Computed values

| Crystal | Space group | Case | Method | Remark | Result | measured |
|---|---|---|---|---|---|---|
| In4AlN2As3(11-20) slab | R3m, no. 160 | 7.8 Å thick layer | HSE06 | - | electron affinity (EA) 4.39 eV | - |
| La2PTe(11-20) slab | R3m, no. 160 | 4.2 Å thick layer | r²SCAN+SOC | doubtful: it includes the strain energy of another functional's geometry | γ_surf 0.87 J m⁻² | - |
| Sn8GeSi7 | P-4 | neutral Sn vacancy (site 4 of 4), 32-atom cell | r2SCAN | - | avg. 1NN radial relaxation around the defect (+ outward, − inward) -0.490 Å; displacement d_max of the most displaced host atom 0.507 Å | - |
| GaAl2N3 | P31m, no. 157 | V_{Al}^{0} defect (site 2 of 2), supercell size: 36 atoms, reference: pure elements | SevenNet-l3i5 (machine-learned potential) | - | energy of formation 9.41 eV | - |
| InGa5TeSe5 | Cm | sheet, 2 layers | r²SCAN+D3(BJ) | - | energy of cleavage 0.27 J m⁻² | - |
| TaCo6Ge6 | P6/mmm, no. 191 | - | PET-OMat-S (machine-learned potential) | without LO-TO splitting | ω_max(Γ) 367 cm-1 | - |
| Ir4Pt5 | I4/mmm, no. 139 | V_{Pt}^{0} defect (next to 4 Ir and 8 Pt), calculated in a cell of 27 atoms | MS0 | - | DOS within ~0.4 eV of EF 1.254 states/eV per atom | - |
| CsBH4 | - | slab model of the (001) surface, thickness ≈ 14 Å, indices referred to the ordered cell, Br substituted for the outermost H | BLYP | - | work function 1.54 eV | - |
| YRh2Zn2(100) slab | P4/mbm, no. 127 | 14.4 Å thick layer | PBEsol | - | DOS within ~0.2 eV of EF 0.415 states/eV per atom | - |
| NaBa3Ta2O9 | P-3m1, no. 164 | - | vdW-DF-cx | - | DOS within ~0.4 eV of EF 0.629 states/eV per atom | - |
| CdSn4Te5(100) slab | I4, no. 79 | 9.8 Å thick layer | HISS | - | calculated Eg 0.50 eV | - |
| Hf3Zr3TaN8 | R-3m | neutral N vacancy (5-fold site), 30-atom cell | HSE06 | - | DOS within ~0.4 eV of EF 0.228 states/eV per atom | - |
| Pt5Ag3 | Cmmm, no. 65 | - | PBEsol | - | DOS within ~0.4 eV of EF 0.833 states/eV per atom; polycrystalline shear modulus in the Voigt-Reuss-Hill approximation 59.21 GPa; polycrystalline Young's modulus (Hill) 162.6 GPa; Poisson's ratio from the Hill-averaged bulk and shear moduli 0.373 | - |
| Nb3V2C2N3 | P3m1 | neutral Nb vacancy (site 3 of 3), 40-atom cell, from the pure elements | HSE06 | doubtful: it includes the strain energy of another functional's geometry | energy of formation 4.14 eV | - |
| Ti4GaAlN2 | P-6m2 | - | PBEsol | - | elastic stiffness c33 303.5 GPa; elastic stiffness c44 133.6 GPa; Poisson's ratio from the Hill-averaged bulk and shear moduli 0.208; vL (polycrystal) 8.038 km/s; vt (polycrystal) 4.880 km/s; ΘD (elastic) 686.9 K | - |
| SrPb2Te2Se | C2, no. 5 | - | HSE12s | doubtful: it includes the strain energy of another functional's geometry | alloy formation enthalpy from the Immm parent compounds SrPb2Te3 and SrPb2Se3 16.24 meV atom⁻¹ | - |
| MgZrN2(110) slab | I41/amd, no. 141 | 4.7 Å thick layer | HISS | - | calculated Eg^dir 1.643 eV | - |
| ScHf4Zn5(110) slab | P4/mmm, no. 123 | 9.2 Å thick layer | r²SCAN+SOC | - | work function 4.20 eV | - |
| BaCaSn | Pnma | (001) surface, 14.3 Å film | HSE06 | - | calculated Eg^dir 0.688 eV | - |
| Ti4FeNi | P4/mmm, no. 123 | - | EAM (force field) | - | bulk modulus B0 122 GPa | - |
| LiAlSe2 | I-42d | neutral Al vacancy, 32-atom cell | HSE06 | - | calculated widest gap in the density of states around EF 1.475 eV; calculated energy of the lowest unoccupied state relative to the highest occupied state 1.007 eV; total spin magnetic moment of the cell 1 μ_B; maximum spin magnetic moment on a single atom 0.494 μ_B | undoped LiAlSe2 (Pna21): band gap = 3.6 eV (powder, optical band gap) |
| GaSF | R3m, no. 160 | - | rVV10 | - | harmonic average of the effective mass of holes over crystal directions 1.569 m_e | - |
| HfMoSn2Se8 | C2/m, no. 12 | 2D form, number of layers: 1 | rVV10 | not the ground state | energy of cleavage 0.42 J m⁻² | - |
| Ba2SrZn3O6 | C2, no. 5 | - | HSE06 | - | bulk modulus B0 93 GPa | - |
| GaAl4P2Sb3 | Imm2, no. 44 | V_{Sb}^{0} defect (next to 4 Al), calculated in a cell of 30 atoms | SCAN+rVV10 | - | total spin magnetic moment of the cell 1 μ_B; maximum spin magnetic moment on a single atom 0.127 μ_B | - |
| MgZnGeSi2O8 | Cm, no. 8 | - | WC | doubtful: it includes the strain energy of another functional's geometry | alloy formation enthalpy from the C2/m parent compounds Zn2GeSi2O8 and Mg2GeSi2O8 -0.058 meV atom⁻¹ | - |
| Y3PbC | Pm-3m | Ge substituting for Pb, 1 in 8 | r2SCAN | - | a 4.898 Å; mean distance between the dopant and its 12 nearest neighbours 3.414 Å; atomic volume change ΔΩ/Ω0 -0.769 % | - |
| ZrSnPtSeS5 | Cm, no. 8 | - | rev-vdW-DF2 | - | heat of formation -0.84 eV per atom | - |
| GaAl3P3Bi | R3m, no. 160 | - | PBEsol | - | volume 22.8 Å3/atom | - |
| SnSi7C2 | Cm, no. 8 | - | HSEsol | - | DOS within ~0.4 eV of EF 0.019 states/eV per atom | - |
| HfZrS2Te2 | - | V_{Zr}^{0} defect in a sheet, calculated in a cell of 36 atoms | r2SCAN | - | thickness between the outermost atoms 3.975 Å; avg. 1NN radial relaxation around the defect (+ outward, − inward) 0.008 Å; displacement d_max of the most displaced host atom 0.330 Å | - |
| BaScAs(101) slab | P4/nmm, no. 129 | 15.9 Å thick layer | r²SCAN+SOC | - | DOS within ~0.2 eV of EF 0.943 states/eV per atom | - |